First-principles data

With r2SCAN+rVV10, we obtain for TaI3Br [#12] a calculated smallest direct gap of 0.68 eV.
With r2SCAN+rVV10, we obtain for TlCuO [P4/nmm] a calculated smallest direct gap of 0.10 eV.
With HSE06, we obtain for TlCd2GaTe4 [#121] a calculated smallest direct gap of 1.04 eV.
Calculations on TlIBr [I4/mmm] with HSE06 yield a calculated smallest direct gap of 2.60 eV.
With HSE06, we obtain for GePH2 [#5] a calculated smallest direct gap of 3.70 eV.
With r2SCAN+D4, we obtain for oxygen [#152] a calculated smallest direct gap of 4.65 eV.
Calculations on AgCuI2 [#115] with HSE06 yield a calculated smallest direct gap of 2.43 eV.
With r2SCAN+rVV10, we obtain for iron(III) oxide-hydroxide [#13] a calculated smallest direct gap of 1.22 eV.
Calculations on Hg3Te2Br2 [#199] with HSE06 yield a calculated smallest direct gap of 2.81 eV. In the lab, it shows a band gap of 2.5 eV.
Calculations on Cs2SnAs2 [#72] with HSE06 yield a calculated smallest direct gap of 1.88 eV.
With HSE06, we obtain for GeI3 [#148] a calculated smallest direct gap of 2.57 eV.
With HSE06, we obtain for ZnMn3Te4 [#121] a calculated smallest direct gap of 2.79 eV.